{"compound": "RuOsSi₃", "space_group": "Pbcn, no. 60", "method": "HSE06", "theoretical electronic band gap [eV]": 1.17}
{"compound": "La₄Ga₆O₁₅", "space_group": "Ima2, no. 46", "method": "r²SCAN", "theoretical electronic band gap [eV]": 3.70}
{"compound": "Tl₃LaIn₆Sn₆Te₁₈", "space_group": "R32, no. 155", "method": "HSE06", "theoretical electronic band gap [eV]": 0.71}
{"compound": "HfMo₂O₈ (hafnium molybdate)", "space_group": "P-3m1, no. 164", "method": "HSE06", "theoretical electronic band gap [eV]": 4.72}
{"compound": "Mn₂GaGe₂N₅", "space_group": "C222, no. 21", "method": "HSE06", "theoretical electronic band gap [eV]": 2.38}
{"compound": "Fe₂CoAs₂P₄", "space_group": "P2₁/c, no. 14", "method": "r²SCAN", "theoretical electronic band gap [eV]": 0.57}
{"compound": "Y₃CS", "space_group": "C2, no. 5", "method": "PBEsol", "theoretical electronic band gap [eV]": 0.00}
{"compound": "WMoO₆", "space_group": "Pm, no. 6", "method": "evGW0", "theoretical electronic band gap [eV]": 3.41}
{"compound": "Cs2PtTe2", "space_group": "Immm", "method": "HSE06", "theoretical electronic band gap [eV]": 1.77}
{"compound": "HgCd₃As₂Br₂", "space_group": "P2/m, no. 10", "method": "HSE06", "theoretical electronic band gap [eV]": 1.47}
{"compound": "CaSnN₂", "space_group": "R-3m, no. 166", "method": "HSE06", "theoretical electronic band gap [eV]": 2.77, "lab value": "band gap = 2.3 eV (UV-vis diffuse reflectance)"}
{"compound": "RbMn₄O₈", "space_group": "C2/m, no. 12", "method": "HSE06", "theoretical electronic band gap [eV]": 1.61}